Computed values

* tetragonal Mg1 Zr3 (I4/mmm), +1.5% biaxial strain in (001), no Poisson relaxation: HSE calculated energy band gap 0.0 eV
* monoclinic Al2 Ga3 N4 P1 (Cm), +2% (010) biaxial strain: r²SCAN calculated energy band gap 0.3 eV
* cubic Mo1 Nb1 Rh1 Ta1 (F-43m): PBEsol+SOC calculated energy band gap 0.0 eV
* monoclinic Cs1 Li1 Mg1 S2 (C2/m): HISS calculated energy band gap 4.8 eV
* cubic Ni1 P1 Rh1 (F-43m): HSE12s calculated energy band gap 0.0 eV
* tetragonal Ba1 Cu2 S2 (I41/amd): WC calculated energy band gap 1.5 eV; vs measured: Ba1 Cu2 S2 (α, Pnma): band gap 2.3 eV
* gray tin (Sn), at a pressure of 0.5 GPa: HSE calculated energy band gap 0.0 eV; vs measured: Sn (Fd-3m) at ambient pressure: band gap 0 eV (at an unstated temperature)
* orthorhombic Ge1 O8 Ti1 Zr2 (C222): r²SCAN calculated energy band gap 3.2 eV